Q: What does PBEsol give for GaAl2P2N [P3m1]?
A: The formation enthalpy is -0.54 eV atom⁻¹.

Task: estimate the r²SCAN+rVV10 result for BaCaVO4 [I4mm] (on the lattice of SrCaVO4).
Answer: net magnetic moment μ 0.13 μ_B/atom

Q: What does PBEsol give for In$_3$Ga$_2$AlP$_6$ [C222]?
A: The longitudinal sound velocity v$_l$ (polycrystalline) is 5.488 km s⁻¹, the shear sound speed (polycrystalline) is 3.049 km s⁻¹ and the Debye temperature from elastic wave velocities is 357.1 K.

Q: What does PBE+D3(BJ) give for PbOS [P4/nmm]?
A: The mean density of states in a window of roughly ±0.2 eV centred on E$_F$ is 0.752 states/eV per atom.

Task: estimate the HSE06@PBE result for inverse spinel Cd$_2$SnO$_4$ [Imma].
Answer: theoretical direct band gap 1.663 eV

Q: What does PBE give for CoMg [P$\bar{6}$m2]?
A: The theoretical E$_{gap}$ is 0.00 eV.

Task: estimate the PBE result for hexagonal Co$_2$Ge [P6$_3$/mmc] (at 8 GPa).
Answer: relative volume change -3.561 %

Task: estimate the PBE result for CdSbScS$_4$ [I$\bar{4}$].
Answer: directionally averaged hole effective mass (harmonic mean) 0.927 m₀

Q: What does MACE-MPA-0 (machine-learned potential) give for Os$_2$GaP [P2$_1$]?
A: The lowest Γ-point phonon frequency excluding acoustic modes (imaginary reported as negative) is 83.58 cm⁻¹.

Q: What does LDA give for HgSiAsBi [R3m]?
A: The formation enthalpy is 0.33 eV atom⁻¹.

Q: What does rSCAN give for monoclinic KO$_3$Cl?
A: The formation enthalpy is -0.83 eV atom⁻¹.
When it is measured, the formation enthalpy is -93.5 kcal/mol (monoclinic, 298 K).

Task: estimate the PBE result for VNb$_2$TaO$_8$ [P2/m] (-2% uniaxial strain along [100]).
Answer: uniaxial stress σ (positive in tension) -2.537 GPa

Task: estimate the PBEsol result for SnGeO$_4$ [P321] (at 2 GPa).
Answer: effective mass of electrons 0.39 m₀

Q: What does PBEsol give for tetragonal PbTiO$_3$ (+2.4% uniaxial strain along [110]) (remark: doubtful)?
A: The c-axis length is 4.070 Å and the avg. transverse strain ε$_T$ is -1.353 %.
In experiments on unstrained PbTiO3 (P4mm), a = 3.904, c = 4.157 Å (295 K, experimental ambient value quoted from Joseph et al.).

Task: estimate the WC result for Cs$_5$Sr$_2$As$_3$ [I4/mmm] (+0.75% biaxial strain in the (100) plane).
Answer: mean atomic volume 39.5 Å³ per atom

Q: What does PET-OMat-S (machine-learned potential) give for Ga3N2P [Imm2]?
A: The mean atomic volume is 14.4 Å³ per atom.

Q: What does WC give for HfZrCSe [R3m]?
A: The mean atomic volume is 16.1 Å³ per atom.

Q: What does PET-OMat-S (machine-learned potential) give for A7 Sb (+2.4% biaxial strain in the (0001) plane) (remark: without LO-TO splitting)?
A: The highest-frequency Γ mode without LO–TO splitting is 146 cm⁻¹.
As measured, unstrained Sb (R-3m) has a highest zone-centre phonon of 155.8 cm⁻¹ (single crystal, 7 K, femtosecond pump-probe reflectivity).

Q: What does SCAN give for Mo$_4$S$_5$SeTe$_2$ [Cm] (+1.5% biaxial strain in the (100) plane, other dimensions held)?
A: The theoretical E$_{gap}$ is 0.45 eV.

Q: What does PBE+U give for Co2OS [P-4m2] (spins ferromagnetic)?
A: The net magnetic moment μ is 1.07 μ_B/atom.

Task: estimate the SevenNet-0 (machine-learned potential) result for GeHf3O8 [C2].
Answer: formation enthalpy -2.91 eV atom⁻¹

Q: What does LDA give for Mn$_2$PtNi [Pmmm] (+1.5% biaxial strain in the (001) plane, other dimensions held) (remark: doubtful; without LO-TO splitting)?
A: The highest-frequency Γ mode without LO–TO splitting is 292 cm⁻¹.

Task: estimate the LDA result for YGa$_2$AlN$_4$ [Cm] (remark: doubtful: it includes the strain energy of another functional's geometry).
Answer: formation enthalpy -1.14 eV atom⁻¹

Q: What does PET-OMat-S (machine-learned potential) give for RhNi$_2$ [P$\bar{3}$m1]?
A: The Hill shear modulus is 107.2 GPa, the aggregate Young's modulus Y (VRH) is 274.9 GPa, the elastic stiffness coefficient c$_{11}$ is 377.2 GPa, the elastic stiffness coefficient c$_{12}$ is 146.6 GPa, the elastic stiffness coefficient c$_{13}$ is 114.8 GPa and the elastic stiffness coefficient c$_{33}$ is 392.0 GPa.

Q: What does WC give for cubic BSb?
A: The directionally averaged hole effective mass (harmonic mean) is 0.203 m₀.

Q: What does PBE+D3 give for chalcopyrite CuAlSe$_2$ (-1.5% biaxial strain in the (001) plane)?
A: The theoretical direct band gap is 1.054 eV.
Measurements on unstrained CuAlSe2 (I-42d) find a band gap of 2.67 eV (295 K).

Q: What does PBEsol give for SiGeO$_4$ [Cmmm]?
A: The theoretical E$_{gap}$ is 2.90 eV.

Task: estimate the LDA result for B3 ZnO (-3% biaxial strain in the (110) plane).
Answer: mean atomic volume 11.0 Å³ per atom
When unstrained ZnO (P63mc) is measured, the volume is 11.90 Å³/atom (298 K, diffraction).

Q: What does HSE06 give for LiH$_2$OCl [Cmcm] (-0.75% biaxial strain in the (100) plane)?
A: The theoretical direct band gap is 6.854 eV.

Q: What does PBEsol give for Ru2PtNi [P3m1]?
A: The unit-cell edge length a is 2.690 Å, the c-axis length is 8.404 Å, the ρ$_{calc}$ is 14.37 g cm⁻³ and the mean nearest-neighbour distance is 2.556 Å.

Task: estimate the TPSS result for zinc-blende CdTe [F-43m] (-0.5% biaxial strain in the (110) plane).
Answer: mean atomic volume 35.9 Å³ per atom
In experiments on unstrained CdTe (F-43m), the volume is 34.01 Å³/atom (diffraction).

Q: What does PBEsol give for PtVSi [P6$_3$/mmc]?
A: The mean atomic volume is 13.5 Å³ per atom.